DFT results

According to MACE-MPA-0 (machine-learned potential), EuPbTi$_2$O$_6$ in I$\bar{4}$2m, #121 has a volume of 12 Å³/atom.
At the r²SCAN level, bcc wolfram shows a volume of 16 Å³/atom. When it is measured, the volume is 15.85 Å³/atom (diffraction).